Calculated properties

Compound; Space group; Case; Method; Remark; Result; measured
Ag2HgGeSe4; #121; -; TASK; -; effective mass of electrons 0.06 m_e; -
GeAs2Te4; #166; (0001) biaxial strain, ε = +2.4%; r2SCAN+rVV10+SOC; -; atomic volume 28.3 Å³/atom; -
lead(II) telluride; #194; -; r2SCAN; -; atomic volume 43.0 Å³/atom; PbTe (Fm-3m): volume = 33.61 Å³/atom (298 K, diffraction)
CaMgPt2O6; #146; -; HSE06; -; calculated energy band gap 2.50 eV; -
GaB2N2P; #119; pressurized to 3 GPa; r2SCAN; without LO-TO splitting; highest optical phonon frequency at Γ 954 cm⁻¹; -
beta-beryllia; -; -; PET-OMAD-S (machine-learned potential); -; "VRH shear modulus G 115.2 GPa; Young's modulus (Voigt–Reuss–Hill average) 289.6 GPa; elastic stiffness constant C11 300.2 GPa; elastic stiffness constant C12 148.8 GPa; elastic stiffness constant C13 117.8 GPa; elastic stiffness constant C33 429.9 GPa"; "BeO (P63mc): Young's modulus = 310 GPa (ceramic); BeO (bromellite, P63mc): shear modulus = 161.8 GPa (ultrasonic)"
In2AlAs2Bi; #8; using the In2AlAs2Sb cell parameters; PBEsol0; -; calculated energy band gap 0.64 eV; -
Cd2HgZnTeSe2S; #6; -; HSE06; -; "average distance from Se to its 4 nearest neighbors 2.639 angstrom; average distance from Te to its 4 nearest neighbors 2.758 angstrom"; -